Simulation summary

Mn-Ni-Ga compound MnNi$_2$Ga (P4/mmm); DFT (r2SCAN); volume 12.1 Å³/atom
beta-cristobalite silicon dioxide (I-42d); PET-MAD-S 1.6+D3(BJ) (machine-learned potential); average lattice thermal conductivity at room temperature 12.54 W/m-K; κ$_L$ perpendicular to c at room temperature 13.05 W/m-K; lattice contribution to the c-axis thermal conductivity at room temperature 11.51 W/m-K; isotopically pure lattice thermal conductivity κ$_{pure}$ at room temperature, averaged over x, y and z 12.56 W/m-K [observed: SiO2 (amorphous, vitreous silica): thermal conductivity = 1.4 W/(m K) (298 K); SiO2 (hexagonal): thermal conductivity = 6.8 W/(m K) (in the basal plane, 298 K); SiO2 (phase not stated): thermal conductivity = 10.4 W/(m K) (single crystal, along c, 300 K)]
nickel cobalt antimonide (Ni$_6$CoSb) (P-6m2); PBEsol+SOC; magnetic moment 0.46 Bohr magnetons per atom
cobalt gallium germanide (Co$_2$GaGe$_2$) (P-3m1); SevenNet-l3i5 (machine-learned potential); G$_{Hill}$ 37.78 GPa; Hill-averaged Young's modulus 103.0 GPa; C$_{11}$ 167.4 GPa; C$_{12}$ 84.60 GPa; C$_{13}$ 92.25 GPa; C$_{33}$ 290.2 GPa
Cd5 S1 Se2 Te2 (R3m); DFT (PBEsol); formation enthalpy -0.39 eV/atom
Cd3 S1 Se3 Te1 Zn2 (Cm); optB88-vdW (remark: doubtful: it includes the strain energy of another functional's geometry); enthalpy of mixing ΔH$_{mix}$ from the Imm2 end members Cd$_3$Zn$_2$Se$_4$Te and Cd$_3$Zn$_2$S$_4$Te 0.039 meV per atom
ZrAuZn (P63/mmc); PET-OMat-S (machine-learned potential); volume 17.9 Å³/atom
C1 N2 Nb2 Ti2 (Imm2), on the lattice of Nb2Mo2CN2; DFT (r2SCAN); room-temperature resistivity 46.9 micro-ohm cm
CaCu4In (F-43m), +1.5% uniaxial strain along [001], other dimensions held; DFT (r2SCAN); electronic density of states near the Fermi level (within about 0.2 eV) 0.455 states/eV per atom; elastic strain energy 1.557 meV per atom; stress along the uniaxial loading direction (positive for tension) 2.087 GPa
magnesium cadmium telluride (MgCd$_2$Te$_3$) (Cmc2$_1$), -0.75% uniaxial strain along [001]; DFT (PBEsol); volume 33.8 Å³/atom
Cd6SeS3Te2 (C2); BEEF-vdW; harmonic average of the effective mass of holes over crystal directions 0.186 m₀; enthalpy of mixing ΔH$_{mix}$ from the I-4m2 end members Cd$_3$Se$_2$Te and Cd$_3$S$_2$Te 1.371 meV per atom
Bi1 F5 Ge1 (C2/c), on the lattice of SnBiF5; DFT (r2SCAN) (remark: doubtful: it relaxed to a cell whose proportions differ from the given one's by over 8%); min. optical phonon freq. at Γ (imag. as negative) -208.7 cm-1; relative permittivity ε$_r$ (electronic contribution, averaged over directions) 2.786; directionally averaged long-wavelength refractive index 1.669
Ba2HgO2Cl2 (C2/m); DFT (r2SCAN) (remark: without LO-TO splitting); maximum zone-center phonon frequency (no LO-TO splitting) 600 cm-1
hafnium dioxide (Pmn2$_1$), +2.25% shear strain between [100] and [010]; DFT (r2SCAN) (remark: without LO-TO splitting); maximum zone-center phonon frequency (no LO-TO splitting) 692 cm-1 [observed: unstrained HfO2 (P21/c): highest zone-centre phonon = 773 cm⁻¹ (Raman scattering)]
Ba1 O6 Sb1 Sc1 Sr1 (F-43m); vdW-DF3-opt1; volume 13.5 Å³/atom
YRu2P2 (I4/mmm), +3.38% shear strain between [100] and [001]; hybrid DFT (HSE06) (remark: without LO-TO splitting); maximum zone-center phonon frequency (no LO-TO splitting) 436 cm-1
HgZn3S2Se2 (Pmm2); DFT (PBEsol); calculated band gap 0.66 eV
elemental phosphorus (P-3m1); r²SCAN+D3(BJ); a-axis length 3.264 Å; unit cell dimension c 4.591 Å; volumetric mass density 2.429 g/cm3; average nearest-neighbour interatomic distance 2.247 Å; mean interatomic distance between phosphorus and its 3 nearest neighbouring atoms 2.247 Å [observed: P (molecular P4): density = 1.82 g/cm³]
At3 Ba4 H4 I1 (I4mm); DFT (r2SCAN) (remark: without LO-TO splitting); maximum zone-center phonon frequency (no LO-TO splitting) 819 cm-1
CaMg2Ag2 (I4/mmm), +1% biaxial strain in the (100) plane; hybrid DFT (HSE06) (remark: doubtful: the k-mesh, or the interpolation on it, may be too coarse; without LO-TO splitting); maximum zone-center phonon frequency (no LO-TO splitting) 274 cm-1
Ag9Cu (P4/mmm); PET-OMat-S (machine-learned potential); C$_{44}$ 37.67 GPa; ν (Hill average) 0.386; longitudinal sound speed in the polycrystalline material 3.460 km/s; isotropic aggregate V$_S$ 1.489 km/s; Debye temperature Θ$_D$ from the average sound velocity 193.9 K
hafnium(IV) telluride (P6$_3$mc), +2% biaxial strain in the (0001) plane, other dimensions held; r²SCAN+rVV10; min. optical phonon freq. at Γ (imag. as negative) 14.91 cm-1
Nb-V-Au compound NbVAu$_2$ (P4/mmm), +0.75% biaxial strain in the (110) plane; DFT (LDA); calculated band gap 0.00 eV
Ca-Ga-Sn compound Ca$_4$GaSn (P4/mmm); DFT (PBEsol) (remark: without LO-TO splitting); maximum zone-center phonon frequency (no LO-TO splitting) 183 cm-1
Mo-Co-Cu compound Mo$_6$CoCu (Pm-3); AM05+SOC; electronic density of states near the Fermi level (within about 0.2 eV) 1.142 states/eV per atom; largest absolute orbital contribution to an atom's magnetic moment 0.057 Bohr magnetons
Al2 N1 P1 (R3m), -1.2% biaxial strain in the (0001) plane; HSE06+D3(BJ); volume 14.2 Å³/atom
ReFe2In (Fm-3m); v2-sregTM; magnetic moment 0.59 Bohr magnetons per atom
Hf2 S1 Se5 Zr1 (Cm), +1% biaxial strain in the (001) plane; rVV10; elastic strain energy 2.038 meV per atom; average in-plane stress (tensile positive) 1.265 GPa
Y2ScIn3Se6 (C2/m); DFT (LDA); harmonic average of the effective mass of holes over crystal directions 0.200 m₀
TaNbRh2In (Cmcm); optPBE-vdW; electronic density of states near the Fermi level (within about 0.4 eV) 0.779 states/eV per atom; enthalpy of mixing ΔH$_{mix}$ from the I4/mmm end members Ta$_2$Rh$_2$In and Nb$_2$Rh$_2$In 1.386 meV per atom
Al1 Ga2 P1 Sb2 (P3m1), -1% biaxial strain in the (10-10) plane; SCAN; electronic density of states near the Fermi level (within about 0.2 eV) 0.034 states/eV per atom
magnesium aluminum gallium oxide (Mg$_2$AlGa$_3$O$_8$) (Cm); MACE-MPA-0+D3(BJ) (machine-learned potential); G$_{Hill}$ 96.77 GPa; Hill-averaged Young's modulus 249.2 GPa; maximum zone-centre phonon frequency ω$_{max}$ of the modelled cell 721.6 cm-1; enthalpy of mixing ΔH$_{mix}$ from the Cmcm end members MgAl$_2$O$_4$ and MgGa$_2$O$_4$ 3.933 meV per atom; ν (Hill average) 0.287; longitudinal sound speed in the polycrystalline material 7.837 km/s